First-principles data

Ta3Mo5 (Imm2, no. 44), at 2 GPa; vdW-DF2; density of electronic states g(E) within roughly 0.2 eV on either side of the Fermi level 0.495 states/eV per atom
Sc4Cu3Pd (Cmmm); r²SCAN; density of electronic states g(E) within roughly 0.2 eV on either side of the Fermi level 0.656 states/eV per atom
BaSbAs2 (C2/m, no. 12), sheared by +4.5% between the [010] and [100] axes; PBEsol; density of electronic states g(E) within roughly 0.2 eV on either side of the Fermi level 0.142 states/eV per atom; ΔE vs. the undeformed cell 5.098 meV/atom; shearing stress 1.259 GPa
Ti3SeTe5 (P3m1), +1.5% shear strain between [1-100] and [11-20]; HSE06+D3(BJ); density of electronic states g(E) within roughly 0.2 eV on either side of the Fermi level 0.254 states/eV per atom
SnHfWS6 (P3m1, no. 156); LDA; density of electronic states g(E) within roughly 0.2 eV on either side of the Fermi level 0.203 states/eV per atom
MoNi3Co2 (P-6m2, no. 187); r²SCAN; density of electronic states g(E) within roughly 0.2 eV on either side of the Fermi level 0.959 states/eV per atom; spin polarisation near the Fermi level -49.43 %; largest atomic spin magnetic moment 2.070 Bohr magnetons
Ta4Mo (R-3m, no. 166); WC; density of electronic states g(E) within roughly 0.2 eV on either side of the Fermi level 1.057 states/eV per atom
InGeSb (R3m, no. 160); MS1; density of electronic states g(E) within roughly 0.2 eV on either side of the Fermi level 0.399 states/eV per atom; mean magnitude of the group velocity on the Fermi surface 9.513 10⁵ m/s
AuAgO2 (R-3m, no. 166); r²SCAN; density of electronic states g(E) within roughly 0.2 eV on either side of the Fermi level 0.425 states/eV per atom; mean magnitude of the group velocity on the Fermi surface 3.353 10⁵ m/s
Ru8Ag (I4/mmm, no. 139), at the lattice parameters of Ni8Ag; r²SCAN; density of electronic states g(E) within roughly 0.2 eV on either side of the Fermi level 0.648 states/eV per atom
HfMgTi2As2 (I4mm, no. 107); mTASK (remark: doubtful: the average over energy may be far from the value at the Fermi level itself, and can even change the other way); density of electronic states g(E) within roughly 0.2 eV on either side of the Fermi level 0.750 states/eV per atom
Sc6MgZnN2 (R32, no. 155); PBEsol (remark: doubtful: the average over energy may be far from the value at the Fermi level itself, and can even change the other way); density of electronic states g(E) within roughly 0.2 eV on either side of the Fermi level 0.800 states/eV per atom
Ba2IrO4 (I4/mmm), +2% biaxial strain in the (001) plane, other dimensions held; r²SCAN; density of electronic states g(E) within roughly 0.2 eV on either side of the Fermi level 0.576 states/eV per atom; ΔE vs. the undeformed cell 11.89 meV/atom; direction-averaged in-plane stress σ_ip (positive for tension) 6.076 GPa
TaGe2 (P6222); WC; density of electronic states g(E) within roughly 0.2 eV on either side of the Fermi level 0.364 states/eV per atom
Ta2Nb7 (C2/m); MS-PBEl; density of electronic states g(E) within roughly 0.2 eV on either side of the Fermi level 1.444 states/eV per atom
TaTi2C (Cmmm); AM05; density of electronic states g(E) within roughly 0.2 eV on either side of the Fermi level 0.759 states/eV per atom; mean magnitude of the group velocity on the Fermi surface 2.584 10⁵ m/s
Sr2Mn4GaSi3 (Amm2, no. 38); PBEsol; density of electronic states g(E) within roughly 0.2 eV on either side of the Fermi level 0.573 states/eV per atom; spin polarisation near the Fermi level -23.92 %; largest atomic spin magnetic moment 2.118 Bohr magnetons
perovskite strontium ferrate(IV), +1% equibiaxial strain in (001); r²SCAN; density of electronic states g(E) within roughly 0.2 eV on either side of the Fermi level 0.158 states/eV per atom; spin polarisation near the Fermi level 22.72 %; largest atomic spin magnetic moment 3.388 Bohr magnetons; ΔE vs. the undeformed cell 1.734 meV/atom; direction-averaged in-plane stress σ_ip (positive for tension) 2.794 GPa [experiment: unstrained SrFeO3 (cubic perovskite, Pm-3m): ordered moment 2.96 μB (single crystal, for Fe, 2 K, single-crystal neutron diffraction)]
Ti2V2C3N (R-3m, no. 166); r2SCAN+SOC; density of electronic states g(E) within roughly 0.2 eV on either side of the Fermi level 0.443 states/eV per atom
TaMoSi3C5 (P3m1, no. 156); HSE06; density of electronic states g(E) within roughly 0.2 eV on either side of the Fermi level 0.187 states/eV per atom
Ba2SnIn (Cm, no. 8), -3% strain applied along the [100] axis; HLE17; density of electronic states g(E) within roughly 0.2 eV on either side of the Fermi level 0.691 states/eV per atom; mean magnitude of the group velocity on the Fermi surface 3.267 10⁵ m/s
Rh5Ag3 (Pmm2, no. 25); AM05; density of electronic states g(E) within roughly 0.2 eV on either side of the Fermi level 1.462 states/eV per atom
NbW2Ge2Si4 (Fmm2, no. 42), -2.25% strain applied along the [010] axis; PBEsol; density of electronic states g(E) within roughly 0.2 eV on either side of the Fermi level 0.284 states/eV per atom; ΔE vs. the undeformed cell 10.12 meV/atom; σ (uniaxial, tension positive) -10.46 GPa
Hf5RhRu4 (P4/mmm, no. 123), -2% equibiaxial strain in (001); r²SCAN (remark: doubtful); density of electronic states g(E) within roughly 0.2 eV on either side of the Fermi level 0.402 states/eV per atom; ΔE vs. the undeformed cell 18.63 meV/atom